Simulation summary

(101) PdLi2H4 surface (#139), 14.7 Å slab | HSE06 | electron affinity: 3.54 eV
(010) Cd2MgC3N6 surface (#12), 10.3 Å slab | PBEsol | calculated lowest direct bandgap: 2.566 eV
Ti3HfO8 (#8), N dopant on an O site (N(O)) (site 1 of 8), 1 in every 24 substituted | MACE-MPA-0 (machine-learned potential) | energy of substitution: 4.28 eV
WSi3C4 (#156) | PBE | average DOS within approximately ±0.2 eV of the Fermi level: 0.230 states/eV per atom | Hill shear modulus: 146.4 GPa | Young's modulus E in the Hill approximation: 359.3 GPa | elastic tensor component C11: 447.2 GPa | elastic tensor component C12: 121.9 GPa | elastic tensor component C13: 82.80 GPa
(110) zinc-blende CdTe surface, 9.2 Å slab | revPBE | calculated bandgap: 1.73 eV; vs measured: bulk CdTe (β, F-43m): band gap = 1.44 eV (300 K)
Ga2PAs (#160), neutral P-on-As antisite (P(As)) (site 1 of 2), relative to the pure elements, supercell of 32 atoms | r²SCAN (remark: doubtful: it includes the strain energy of another functional's geometry) | defect formation energy: -0.15 eV
NbTa2Si6 (#21) | PET-MAD-S 1.6 (machine-learned potential) | ΔE_f: -0.49 eV/atom
SnZnO3 (#12), Ga dopant on a Sn site (Ga(Sn)), 25% Ga doping | r²SCAN | calculated max. energy gap near E_F: 2.314 eV | calculated energy of the lowest unoccupied state relative to the highest occupied state: 0.000 eV; vs measured: SnZnO3 (phase not stated): band gap = 3.5 eV (1e+20 carriers per cm³)
(100) NbVO4 surface (#119), 3.9 Å slab | PBEsol | average DOS within approximately ±0.2 eV of the Fermi level: 0.472 states/eV per atom | spin polarisation in the vicinity of the Fermi level: 78.74 % | largest local magnetic moment (spin contribution): 0.993 μB
Mo3S5Se (#8) | LDA | calculated max. energy gap near E_F: 0.684 eV | calculated energy of the lowest unoccupied state relative to the highest occupied state: 0.684 eV
GaAlO3 (R32) | LDA | calculated max. energy gap near E_F: 4.103 eV | calculated energy of the lowest unoccupied state relative to the highest occupied state: 4.103 eV; vs measured: GaAlO3 (alloy, R-3c): band gap = 6.45 eV (film, XPS energy-loss onset)
Ti6ZrHfO16 (#47) | LDA+U (remark: doubtful: the cell and its end members may not have kept one structure) | ΔE_mix vs. Immm HfTi3O8 and Immm ZrTi3O8: 0.068 meV per atom
Al2GaInAs2Sb2 (#6), (001) biaxial strain ε_∥ = +1.2%, ordered-cell indexing | PBE | a-axis lattice constant: 7.455 Å | cell length b: 4.358 Å | unit cell dimension c: 7.550 Å
Bi2Te3 (#166) | rev-vdW-DF2 | calculated bandgap: 0.26 eV; vs measured: band gap = 0.15 eV (0 K)
(111) δ′-Al3Li surface (#221), 20.9 Å slab | PBE+D3 (remark: doubtful: it includes the strain energy of another functional's geometry) | surface energy σ: 1.11 J m⁻²
(110) fcc Cu surface, 5.0 Å slab | PBE (remark: doubtful: it includes the strain energy of another functional's geometry) | surface energy σ: 1.53 J m⁻²; vs measured: Cu (Fm-3m): mean surface energy = 1.725 J/m² (crystal-vapor)
(11-20) Al2Ru4TaTi surface (#166), 6.4 Å slab | PBEsol | E_vac − E_F: 4.65 eV
VAu4 (I4/m), (110) surface, 13.6 Å film | PBEsol | average distance from each atom to its closest neighbor: 2.781 Å | geometric slab thickness excluding atomic radii: 12.53 Å | smallest interatomic separation: 2.716 Å
Sn4AsS2Cl (#6) | LDA | ΔE_f: -0.47 eV/atom
PtAsF (P3m1), sheet, 2 layers | rev-vdW-DF2 (remark: doubtful) | ionization potential: 4.52 eV
bcc Fe, substitutional Pt impurity (Pt(Fe)), 1 in every 32 substituted | PBE (remark: doubtful) | energy of substitution: -0.22 eV
rock-salt ZnO (Fm-3m), (001) surface, 8.5 Å film | PBEsol | surface energy σ: 0.75 J m⁻²
(11-20) Hg2STe surface (#160), 4.3 Å slab | PBE | surface energy σ: 0.05 J m⁻²
PtZrSi (#62), neutral Si vacancy (V(Si)), relative to the pure elements, supercell of 24 atoms | AM05 (remark: doubtful: it includes the strain energy of another functional's geometry) | defect formation energy: 3.60 eV